DFT results

Calculations on orthorhombic ordered Cd0.5Zn0.5Se [Pmn2_1] with r²SCAN+rVV10 yield a calculated smallest direct gap of 1.32 eV. As measured, Cd0.5Zn0.5Se (alloy, F-43m) has a band gap of 2.1 eV (experimental value quoted from Adachi's 2009 compilation).